Simulation summary

ordered VS0.5Se1.5 (space group P-3m1) by DFT-LDA (remark: doubtful: it includes the strain energy of another functional's geometry) → formation energy per atom -0.8 eV atom⁻¹
Ag5NiSn2 (space group Pm) by GGA-PBE (remark: doubtful: it includes the strain energy of another functional's geometry) → formation energy per atom 0.0 eV atom⁻¹
GaAuSSe (space group P3m1) by PBE+D3(BJ) → formation energy per atom -0.2 eV atom⁻¹
VWN2 (space group P-3m1) by GGA-PBE → density ρ 11.51 g cm⁻³, mean nearest-neighbour distance 2.110 angstrom, length of lattice vector a 2.812 angstrom, lattice constant c 5.536 angstrom, average V-site bond length (6 nearest neighbors) 2.085 angstrom
indium(III) chloride, freestanding sheet, in the unit cell of InBr3 by GGA-PBEsol → ionization energy 8.2 eV
ordered Ti0.5Zr0.5S2 (space group P3m1), +1.5% axial strain in the [11-20] direction by HSE → calculated smallest direct gap 1.093 eV
ordered ZnS0.8Te0.2 (space group I-4m2), +1% (001) biaxial strain by Stillinger-Weber (force field) → energy relative to the unstrained structure 1.768 meV atom⁻¹, half-trace of the in-plane stress tensor (compression negative) 1.306 GPa
cubic V2AlO4, relaxed from Fd-3m by r²SCAN → volume 10 Å3/atom; vs lab value: volume = 9.82 Å³/atom (diffraction)